When MoCo₂Al [No. 225] (90° spin spiral) is calculated with LDA, the magnetization M is 0.00 Bohr magnetons per atom.
We ran PBEsol on SnPb₄S₂Te₃ [No. 107] (-0.8% (001) biaxial strain) and found that its E_strain is 1.691 meV per atom and its avg. in-plane stress (+ = tension) is -1.119 GPa.
We ran PBEsol on Ga₇AlP₄As₄ [No. 160] and found that its direction-averaged hole mass mh (harmonic mean) is 0.165 m0.
We ran SCAN+rVV10 on YAg₂Pb₂ [No. 139] and found that its mean density of states in a window of roughly ±0.2 eV centred on EF is 0.281 states/eV per atom.
When ZrMnGe [No. 139] (+1.5% uniaxial deformation along [001]) is calculated with BEEF-vdW, the magnetization M is 0.68 Bohr magnetons per atom.
We ran PBEsol on Ca₆Zn₂N [No. 225] (remark: doubtful) and found that its mean density of states in a window of roughly ±0.2 eV centred on EF is 0.881 states/eV per atom.
We ran r²SCAN on rock-salt plutonium monoantimonide (+0.75% (001) biaxial strain) and found that its V/N is 32.1 A^3/atom. In experiments on unstrained PuSb (Fm-3m), the volume is 30.39 Å³/atom (diffraction).
When Ag8In3Sn [R3m] (+3% uniaxial strain along [0001]) is calculated with HSE12, the calculated band-gap energy is 0.00 eV.
We ran PBEsol+D3 on xenon (Xe) [No. 225] and found that its conduction-band effective mass is 0.36 m0.
When γ-brass Au₉In₄ (-1.5% (001) biaxial strain) is calculated with BEEF-vdW, the V/N is 20.0 A^3/atom. Measurements on unstrained Au9In4 (P-43m) find a volume of 18.34 Å³/atom (diffraction).
We ran HSE06 on In₄NAs₂Sb [No. 160] (uniaxially strained by -3% along [0001], zero transverse strain) and found that its mean density of states in a window of roughly ±0.2 eV centred on EF is 0.087 states/eV per atom.
When C8H14O4 [P1] is calculated with HSE06+BSE, the binding energy E_bind of the lowest momentum-direct exciton is 4.088 eV, the first bright exciton energy EX is 5.891 eV and the 589 nm refractive index with excitonic contributions included is 1.648.